First-principles data

compound & space group & system & functional & remark & result & experiment \\
\hline
AlAsO4 & Cmmm & - & GGA-PBEsol & - & transverse speed of sound in a polycrystal 5.386 km/s; elastic Debye temperature 853.5 K & - \\
K$_2$RuBr$_6$ & Fm$\bar{3}$m, no. 225 & - & PBEsol+DMFT & - & largest lasting moment of a d shell in the paramagnet 1.752 μB; largest instantaneous moment of a d shell 2.147 μB & - \\
Ni5Ag & P4/mmm & - & r²SCAN & - & density of states within about 0.2 eV of the Fermi level 1.122 states/eV per atom; spin polarisation near the Fermi level -74.81 %; largest spin moment on one atom 0.816 μB & - \\
LaFClI & R3m, no. 160 & +1.5% biaxial strain in the (0001) plane, other dimensions held & HSE06+D3 & without LO-TO splitting & highest zone-center phonon 274 cm⁻¹ & - \\
NaCu$_2$VSe$_4$ & P$\bar{4}$2m, no. 111 & - & r²SCAN & doubtful & hole mass (harmonic mean over directions) 0.693 m_e & - \\
Ca2Cd3Se4Te & Cm & +2.25% uniaxial strain along [100] & GGA-PBEsol & without LO-TO splitting & highest zone-center phonon 206 cm⁻¹ & - \\
GaAl$_2$BP$_4$ & Pmm2, no. 25 & - & BEEF-vdW & - & volume 18.4 Å³ per atom & - \\
Hf$_2$GeN$_4$ & I$\bar{4}$2d, no. 122 & - & r²SCAN & - & electron effective mass 0.55 electron masses & - \\
rock-salt CaO & Fm-3m & -3% biaxial strain in the (111) plane & r²SCAN & - & volume 13.3 Å³ per atom & unstrained CaO (Fm-3m): volume = 13.92 Å³/atom (298 K, diffraction) \\
NbRh$_3$ & Pm$\bar{3}$m, no. 221 & -3% biaxial strain in the (111) plane & HSE & - & volume 13.6 Å³ per atom & unstrained NbRh3 (Pm-3m): volume = 14.43 Å³/atom (diffraction) \\
CaMgIn & I4/mmm & - & DFT-LDA & - & formation energy -0.36 eV per atom & - \\
Cd$_3$Zn$_5$S$_5$Se$_3$ & P3m1, no. 156 & on the lattice of Mg3Zn5S5Se3 & r²SCAN & without LO-TO splitting & highest zone-center phonon 354 cm⁻¹ & - \\
ZrCuSi$_2$ & P4/nmm, no. 129 & - & HSE & - & formation energy -0.55 eV per atom & - \\
Heusler Co$_2$MnGa & - & - & PET-OMat-S (machine-learned potential) & without LO-TO splitting & highest zone-center phonon 260 cm⁻¹ & Co2MnGa (Fm-3m): highest zone-centre phonon = 260 cm⁻¹ (film, room-temperature infrared reflectance and transmittance) \\
GeSb & Fm$\bar{3}$m, no. 225 & on the lattice of AuSb & LAK & doubtful & mean Fermi velocity 14.61 10⁵ m/s & - \\
Zr$_4$CO & P2/m, no. 10 & - & r²SCAN & - & formation energy -1.34 eV per atom & - \\
W$_3$MoSe$_2$Te$_6$ & P3m1, no. 156 & +2.4% uniaxial strain along [1-100] & r2SCAN+rVV10 & without LO-TO splitting & highest zone-center phonon 294 cm⁻¹ & - \\
MoSiGe & P3$_2$12, no. 153 & -0.75% biaxial strain in the (0001) plane & GGA-PBEsol & without LO-TO splitting & highest zone-center phonon 354 cm⁻¹ & - \\
TiNbMoAl & P4mm & +5.4% shear strain between [001] and [110] & r²SCAN & - & mean distance to the nearest neighbour 2.666 Å; shortest distance from Al to its first shell of neighbours 2.759 Å; longest distance from Al to its first shell of neighbours 3.269 Å & - \\
4Hb-TaS2 & P63/mmc & -1% biaxial strain in the (0001) plane & r2SCAN+D3(BJ) & without LO-TO splitting & highest zone-center phonon 403 cm⁻¹ & unstrained TaS2 (2H, P63/mmc): highest zone-centre phonon = 400 cm⁻¹ (Raman spectroscopy) \\
InNbO$_4$ & Cmmm, no. 65 & - & r²SCAN & - & formation energy -2.50 eV per atom & - \\
Cu$_3$AlS$_4$ & I$\bar{4}$2m, no. 121 & +1.5% uniaxial strain along [001] & HSE & - & calculated band gap 0.00 eV & - \\
GaSc$_2$Al$_3$N$_6$ & P3m1, no. 156 & - & r²SCAN & - & hole mass (harmonic mean over directions) 0.666 m_e; shear modulus (Hill average) 169.4 GPa; Young's modulus (Hill average) 412.7 GPa; elastic constant C11 504.6 GPa; elastic constant C12 135.9 GPa & - \\
CsO$_4$Br & F$\bar{4}$3m, no. 216 & - & GGA-PBEsol & - & shear modulus (Hill average) 6.12 GPa; Young's modulus (Hill average) 15.61 GPa; elastic constant C11 22.06 GPa; elastic constant C12 6.36 GPa; elastic constant C44 5.18 GPa & - \\